Computed values

crystal & space group & case & theory & rigidity modulus [GPa] & modulus of elasticity [GPa] & measured \\
\hline
SrRh2O4 & Pnma & - & r2SCAN & 87 & 227 & - \\
Bi2Mg4O9 & P-3c1 & - & r2SCAN & 77 & 195 & - \\
GeTeO5 & P2_1 & - & r2SCAN & 49 & 123 & - \\
Mg2Cu & Fddd & - & r2SCAN & 34 & 85 & - \\
LiTaSiO5 & P2_1/c & - & r2SCAN & 66 & 171 & - \\
Ti3AlC & Pm-3m & no spin & r2SCAN & 109 & 267 & Ti3AlC (Pm-3m): shear modulus = 83.4 GPa (powder), Young's modulus = 208.9 GPa (powder) \\
Hf3GeN2 & P6_3/mmc & - & r2SCAN & 112 & 284 & - \\
SrGaAsO & P6_3mc & - & r2SCAN & 38 & 96 & - \\
AuCrS2 & R-3m & - & r2SCAN & 32 & 87 & - \\
Pd3Sn2Sb & Cmcm & - & r2SCAN+rVV10 & 32 & 87 & - \\
BaCaZn & P4/nmm & - & r2SCAN+rVV10 & 11 & 27 & - \\
InSb-I & - & - & r2SCAN & 22 & 58 & shear modulus = 24.2 GPa (zincblende, isotropic polycrystal average), Young's modulus = 61.9 GPa (zincblende, isotropic polycrystal average) \\